Simulation summary

* Ca3AsN (space group Pm-3m): PBEsol atomic volume 21 Å3/atom; vs experiment: Ca3AsN (Pnma): volume 21.59 Å³/atom (diffraction)
* GeSi7 (space group R3): MACE-MPA-0 (machine-learned potential) atomic volume 19 Å3/atom
* La2FeNiGa4 (space group Amm2), (001) plane strained biaxially by +3.6%: PET-OMat-S (machine-learned potential) atomic volume 21 Å3/atom
* SnSTe (space group P3m1): PBE+D3(BJ) atomic volume 26 Å3/atom
* RuIr (space group P-3m1): PBEsol atomic volume 14 Å3/atom
* TbRhSi3 (space group I4mm), +1.5% biaxial strain in the (001) plane: CHGNet 0.3.0 (machine-learned potential) atomic volume 17 Å3/atom
* VF2Cl (space group P4/mmm), (110) plane strained biaxially by +1.5%: PBE atomic volume 18 Å3/atom
* Cs2CuSbBr6 (space group P4/mmm): PET-OMAD-S (machine-learned potential) atomic volume 32 Å3/atom
* TiSi3O8 (space group Cmmm), (100) plane strained biaxially by -1.6%: PET-OMAD-S (machine-learned potential) atomic volume 8 Å3/atom
* Pt3NiGe2Si2 (space group Pm), ε_[001] = +1.2%, uniaxial: revPBE atomic volume 16 Å3/atom
* Cs2Pb2Cl3I3 (space group Pmm2): PET-MAD-S 1.6 (machine-learned potential) atomic volume 44 Å3/atom
* K2MoCl6 (space group Fm-3m): PET-OMat-S (machine-learned potential) atomic volume 28 Å3/atom; vs experiment: volume 26.55 Å³/atom (diffraction)
* RuMn (space group Pm-3m): PBE atomic volume 13 Å3/atom
* VMo2NbO8 (space group Pmmm), pressure: 3 GPa: r²SCAN (remark: doubtful) atomic volume 11 Å3/atom
* SnGeTe4 (space group P-3m1): vdW-DF-C09 atomic volume 30 Å3/atom
* CoNi2GeSi2 (space group Pm), (001) plane strained biaxially by +1.5%: PBEsol atomic volume 12 Å3/atom